DFT results

DFT-LDA predicts that HfMg2SiO6 (R3, #146) has a conduction-band effective mass of 0.56 mₑ.
DFT (PBEsol) predicts that B3NPAs (Cm, #8) has a unit-cell edge length a of 15.93 Å, a cell parameter along the b axis of 3.082 Å, a lattice parameter c of 5.344 Å, a crystallographic density Dx of 4.090 g/cm³, a mean distance to the closest neighbouring atom of 1.752 Å and a β angle of the conventional unit cell of 109.4 deg.
DFT (PBEsol) gives NiCu2Al (R-3m) (+1.5% uniaxial strain along [0001]) a V/N of 12.0 A^3/atom.
PBE+rVV10L gives a two-dimensional (2D) nanosheet of ReWS4 (uniaxial strain of -1% in the sheet plane, transverse to the shortest primitive vector) a theoretical electronic band gap of 0.00 eV.
DFT (PBE) gives HgCd2S2Se (P3m1, #156) a ΔHf of -0.45 eV atom⁻¹.
LAK gives Sn4AuIn4Ni (C2, #5) (remark: doubtful) a D(E) averaged from about 0.2 eV below to about 0.2 eV above EF of 0.233 states/eV per atom.
Experimentally, unstrained SiO2 (rutile (stishovite), P42/mnm) has a highest zone-centre phonon of 967 cm⁻¹ (Raman scattering). DFT (PBEsol) gives β-cristobalite SiO2 (Fd-3m, #227) ((111) plane strained biaxially by -0.5%) (remark: without LO-TO splitting) a highest Γ-point phonon frequency of 1196 1/cm.
PET-OMat-S (machine-learned potential) predicts that MnGe4Se2Te3 (I4mm, #107) has a softest optical mode frequency at q = 0 (negative if unstable) of -97.08 1/cm.